Calculations on MnSeTe (space group No. 156) with rVV10 yield a density of states within about 0.2 eV of the Fermi level of 0.464 states/eV per atom, a mean Fermi velocity of 3.795 10⁵ m/s, a spin polarisation near the Fermi level of 33.06 % and a largest spin moment on one atom of 3.173 μB.
With r2SCAN+D3(BJ), we obtain for Ag$_3$AsSe$_4$ (space group No. 215) (remark: doubtful: it includes the strain energy of another functional's geometry) a formation energy of -0.03 eV per atom.
With r2SCAN meta-GGA, we obtain for Hg$_4$Te$_3$S (space group No. 215) a formation energy of -0.17 eV per atom.
Calculations on 3R-NbS$_2$ (space group No. 160) ([11$\bar{2}$0], [1$\bar{1}$00] shear strain component = +1.5%) with GFN1-xTB (tight binding) (remark: without LO-TO splitting) yield a highest zone-center phonon of 344 cm⁻¹. Measurements on unstrained NbS2 (3-layer polytype, R3m) find a highest zone-centre phonon of 450 cm⁻¹ (Raman spectroscopy).
With r2SCAN meta-GGA, we obtain for TiAgCuFr$_2$Te$_4$ (space group No. 21) a formation energy of -0.85 eV per atom.
Calculations on MgBr$_2$ (space group No. 166) with DFT-LDA yield a lowest optical phonon at the zone centre (negative if imaginary) of 96.85 cm⁻¹.
With PET-MAD-S 1.6 (machine-learned potential), we obtain for ZrBa$_2$Li$_2$S$_5$ (space group No. 12) (biaxially strained by +1% in the (001) plane) a volume of 23.8 Å³ per atom.
Calculations on CdPb$_3$Se$_2$Te$_2$ (space group No. 160) with M06-SX yield a theoretical smallest direct gap of 1.655 eV.
With PBEsol+SOC, we obtain for W$_3$CrSb$_8$ (space group No. 89) (remark: not the ground state) a magnetic moment of 0.22 μB per atom.
Calculations on AlZnPd$_2$ (space group No. 123) with LAK yield a density of states within about 0.2 eV of the Fermi level of 0.355 states/eV per atom and a mean Fermi velocity of 8.413 10⁵ m/s.
Calculations on BeAg2SnTe3Se (space group P1) with PET-OMAD-S (machine-learned potential) yield a formation energy of -0.18 eV per atom.
With r2SCAN meta-GGA, we obtain for GaAuNiLa (space group No. 160) (remark: without LO-TO splitting) a highest zone-center phonon of 206 cm⁻¹.
Calculations on TaBaNO$_2$ (space group No. 99) with r2SCAN meta-GGA yield a volume of 14.3 Å³ per atom.
With DFT-LDA, we obtain for VZrI$_6$ (space group No. 162) (at 2 GPa) (remark: not the ground state) a largest spin moment on one atom of 1.988 μB.
With MS0, we obtain for ScGaO3 (space group R-3c) a formation energy of -2.72 eV per atom.
With DFT (PBEsol), we obtain for Ta$_2$Nb (space group No. 227) a lowest optical phonon at the zone centre (negative if imaginary) of 81.29 cm⁻¹, an electron-phonon coupling constant λ of 0.630 and an electrons' mean free path at 300 K of 2.096 nm.
Calculations on AlIn3O6 (space group R3) with DD-RSH-CAM yield a theoretical smallest direct gap of 4.747 eV.
Calculations on NbInO2 (space group R-3m) with DFT (PBEsol) yield a volume of 14.1 Å³ per atom.
Calculations on Cu$_3$InO$_2$ (space group No. 166) (at 10 GPa) with HSE12s+SOC yield a density of states within about 0.2 eV of the Fermi level of 0.081 states/eV per atom.
Calculations on CaPbHf2O6 (space group Imm2) with DFT (PBEsol) yield a mean electronic relative permittivity of 5.435 and a long-wavelength refractive index (mean over directions) of 2.331.
Calculations on Cd$_2$Ca$_3$P$_4$ (space group No. 12) with HSE06 hybrid DFT yield a volume of 22.4 Å³ per atom.
Calculations on Cr$_2$AlY$_6$N$_3$ (space group No. 12) with DFT (PBEsol) (remark: not the ground state) yield a density of states within about 0.4 eV of the Fermi level of 0.658 states/eV per atom, a spin polarisation near the Fermi level of 4.00 %, a shear modulus (Hill average) of 45.58 GPa, a Young's modulus (Hill average) of 113.6 GPa, a highest zone-centre vibration of the computed cell of 428.2 cm⁻¹ and a largest spin moment on one atom of 3.928 μB.
Calculations on InAu$_2$Ni (space group No. 123) with PBEsol+SOC yield a density of states within about 0.2 eV of the Fermi level of 0.557 states/eV per atom.
With DFT (PBEsol), we obtain for SnAu$_2$Sc (space group No. 123) a resistivity times mean free path, ρλ (mean over directions) of 9.511 10⁻¹⁶ Ω m², a resistivity times mean free path, ρλ (in the basal plane) of 12.84 10⁻¹⁶ Ω m², a resistivity times mean free path, ρλ (along c) of 6.261 10⁻¹⁶ Ω m², a Poisson's ratio (Hill average) of 0.362, a longitudinal speed of sound in a polycrystal of 3.632 km/s and a transverse speed of sound in a polycrystal of 1.690 km/s.